First-principles data

Crystal & Symmetry & System & Theory & Remark & Result & measured \\
\hline
monoclinic In3AlP3As & Cm, #8 & biaxial ε_∥ = +2.4%, (010) plane & HSE06@PBE & - & computed bandgap energy 1.17 eV & - \\
Hg2SnS2Te & I4/mmm & - & GGA-PBEsol & - & density of electronic states g(E) within roughly 0.2 eV on either side of the Fermi level 0.288 states/eV per atom & - \\
trigonal PdPt2NiGe2 & P3m1, #156 & uniaxially strained by +3% along [1-100] & MACE-MPA-0 (machine-learned potential) & - & atomic volume 15.3 Å³ per atom & - \\
trigonal W3CrMn8 & P3m1, #156 & - & r²SCAN & - & computed bandgap energy 0.00 eV & - \\
Cd3PtAu2 & P4/mmm & - & LDA & doubtful: it includes the strain energy of another functional's geometry & enthalpy of formation -0.24 eV per atom & - \\
monoclinic C22F14 (perfluoropentacene) & P2_1/c, #14 & biaxial ε_∥ = -3%, (010) plane & HSE12 & - & computed bandgap energy 1.46 eV & C22F14 (P21/c): band gap 2.5 eV (film, 10 nm) \\
rhombohedral AlNiO3 & R3c, #161 & - & MGGAC & - & density of electronic states g(E) within roughly 0.2 eV on either side of the Fermi level 0.182 states/eV per atom; spin polarization P close to the Fermi level 100 %; maximum site-projected spin moment 1.018 Bohr magnetons & - \\
Rb2SBr4 & I4/mmm & - & MACE-MPA-0+D3(BJ) (machine-learned potential) & - & elastic stiffness c44 7.21 GPa; Poisson's ratio from the Hill-averaged bulk and shear moduli 0.243; polycrystalline P-wave velocity 2.651 km s⁻¹; polycrystalline transverse sound velocity 1.544 km s⁻¹; Debye temperature from elastic constants 152.4 K & - \\
cubic Fr2PdF6 & Fm-3m, #225 & - & r2SCAN+SOC & - & conduction-band effective mass 3.98 m_e & - \\
hexagonal strontium nickelate & P6_3/mmc, #194 & uniaxially strained by -1.5% along [1-100] & HSE & - & computed bandgap energy 3.13 eV & - \\
triclinic InGaB2As4 & P1, #1 & +1.5% (001) biaxial strain, out-of-plane dimension fixed & HSE & - & computed bandgap energy 0.79 eV & - \\
tetragonal CaRhCoP2 & I-4m2, #119 & biaxial ε_∥ = +0.75%, (100) plane & r²SCAN & - & density of electronic states g(E) within roughly 0.2 eV on either side of the Fermi level 0.458 states/eV per atom; spin polarization P close to the Fermi level 27.88 %; maximum site-projected spin moment 0.987 Bohr magnetons & - \\
monoclinic CrBi3Se6S2 & C2/m, #12 & using the CrSb3Se6S2 cell parameters & r2SCAN+rVV10 & - & density of electronic states g(E) within roughly 0.4 eV on either side of the Fermi level 0.465 states/eV per atom; spin polarization P close to the Fermi level 11.44 %; maximum site-projected spin moment 2.782 Bohr magnetons & - \\
rock-salt cadmium oxide & - & - & SCAN & - & density of electronic states g(E) within roughly 0.2 eV on either side of the Fermi level 0.077 states/eV per atom & - \\
MgCd4O5 & I4/m & -1% uniaxial strain along [100] & GGA-PBEsol & - & atomic volume 12.3 Å³ per atom & - \\
trigonal ThCu2Sb2 & P-3m1, #164 & biaxial ε_∥ = +1.5%, (0001) plane & r²SCAN & - & lattice parameter a 4.487 Å; cell parameter along the c axis 6.900 Å; ρ_calc 8.319 g/cm^3; mean nearest-neighbour distance 2.729 Å; shortest bond length from Th to its first coordination sphere 3.219 Å; maximum first-shell bond length around thorium 3.399 Å & - \\
PbCd3Se3Te & Pmm2 & - & GGA-PBEsol & - & computed direct gap E_g,dir 1.591 eV & - \\
hexagonal In5C3N & P6_3mc, #186 & - & GGA-PBEsol & - & elastic stiffness c44 49.98 GPa; Poisson's ratio from the Hill-averaged bulk and shear moduli 0.296; polycrystalline P-wave velocity 5.101 km s⁻¹; polycrystalline transverse sound velocity 2.747 km s⁻¹; Debye temperature from elastic constants 358.5 K & - \\
monoclinic Y3Co2Sn3 & C2/m, #12 & biaxial ε_∥ = -2.25%, (001) plane & r²SCAN & - & lattice parameter a 16.11 Å; unit cell dimension b 4.257 Å; cell parameter along the c axis 5.122 Å; ρ_calc 7.104 g/cm^3; mean nearest-neighbour distance 2.707 Å; shortest bond length from Sn to its first coordination sphere 2.472 Å & - \\
Ca3Y & Cmmm & at 8 GPa & GGA-PBEsol & - & density of electronic states g(E) within roughly 0.2 eV on either side of the Fermi level 1.339 states/eV per atom; average Fermi velocity 1.763 10⁵ m/s & - \\
tetragonal CuTi2Sb3 & P-4m2, #115 & using the CuTa2Sb3 cell parameters & SCAN+rVV10 & - & density of electronic states g(E) within roughly 0.2 eV on either side of the Fermi level 0.745 states/eV per atom & - \\
rhombohedral Ag3VS3Te & R3m, #160 & - & GGA-PBEsol & doubtful & ε_∞ (isotropic average) 7.115; direction-averaged n(0) 2.667 & - \\
Sr3TeS6 & C2/m & - & HSE & - & ρ_calc 3.628 g/cm^3; mean nearest-neighbour distance 2.607 Å; lattice parameter a 12.15 Å; unit cell dimension b 7.120 Å; cell parameter along the c axis 7.269 Å; interaxial angle β in the conventional cell 122.0 ° & - \\
tetragonal Gd2Fe2O3Se2 & I4/mmm, #139 & - & HSE & doubtful: it includes the strain energy of another functional's geometry & enthalpy of formation -2.22 eV per atom & - \\